Computed values

Crystal & Space group & Case & Method & Remark & Volume per atom [Å3/atom] & lab value \\
\hline
Rh$_2$RuCuTa$_8$ & I4/mmm & - & PET-MAD-S 1.6 (machine-learned potential) & - & 16 & - \\
cubic ScPtP & F$\bar{4}$3m, cubic & - & WC & - & 18 & - \\
tetragonal KLi$_2$AsS$_4$ & I$\bar{4}$2m, tetragonal & - & SevenNet-0 (machine-learned potential) & - & 23 & - \\
cubic Rh$_2$CuGa & Fm$\bar{3}$m, cubic & - & rev-vdW-DF2 & - & 13 & - \\
tetragonal Sc$_2$Ag$_4$Cu$_2$B & I4/mmm, tetragonal & - & SevenNet-0 (machine-learned potential) & - & 16 & - \\
orthorhombic Sc$_2$Ru$_2$Al & Immm, orthorhombic & +1.6% biaxial strain in the (001) plane & r²SCAN & - & 18 & - \\
CoNi2Ga & P4/mmm & - & r²SCAN & - & 11 & - \\
tetragonal Zr$_3$Pd$_4$Bi$_4$ & I$\bar{4}$2m, tetragonal & - & HISS & - & 24 & - \\
tetragonal HgPbS$_2$ & P$\bar{4}$m2, tetragonal & - & r²SCAN & - & 31 & - \\
spinel ZnIn2O4 & Fd-3m & - & r²SCAN & - & 13 & - \\
orthorhombic BaNi$_3$O$_4$ & Cmmm, orthorhombic & - & MACE-MPA-0 (machine-learned potential) & doubtful: it relaxed to a cell whose proportions differ from the given one's by over 8% & 16 & - \\
monoclinic SnPbS$_4$ & P2$_1$/c, monoclinic & - & PBEsol & - & 26 & - \\
trigonal SrMoF$_6$ & P312, trigonal & -0.8% biaxial strain in the (11-20) plane & r²SCAN & - & 17 & - \\
trigonal MgScTa & P3m1, trigonal & - & optPBE-vdW & - & 21 & - \\
tetragonal YScIn$_2$N$_4$ & P4/mmm, tetragonal & +2.4% biaxial strain in the (001) plane & rSCAN & - & 13 & - \\
monoclinic ordered Si$_{0.5}$Ge$_{0.5}$S & Cm, monoclinic & - & rVV10 & - & 23 & - \\
hexagonal YHfCu$_4$Al$_2$ & P$\bar{6}$m2, hexagonal & - & MACE-MPA-0 (machine-learned potential) & - & 16 & - \\
trigonal ordered GaP$_{0.25}$As$_{0.25}$Sb$_{0.5}$ & P3m1, trigonal & - & PBEsol & - & 25 & - \\
SrZrO3 & Pnma & +1% biaxial strain in the (001) plane & PET-OMat-S (machine-learned potential) & - & 14 & unstrained SrZrO3 (Pnma): volume = 13.79 Å³/atom (diffraction) \\
tetragonal Ga$_2$Se$_2$Te & I4$_1$md, tetragonal & - & AM05 & - & 29 & volume = 28.26 Å³/atom (diffraction) \\
Hf2ZrTi3Nb3Pd3 & Cmm2 & - & r²SCAN+rVV10 & - & 18 & - \\
VW2CN2 & C2 & at 15 GPa & HSE06 & - & 9 & - \\
rhombohedral ZnO & R3m, rhombohedral & - & PBEsol & - & 12 & ZnO (P63mc): volume = 11.90 Å³/atom (298 K, diffraction) \\
hexagonal WVRh$_6$ & P$\bar{6}$m2, hexagonal & - & PBEsol & - & 14 & - \\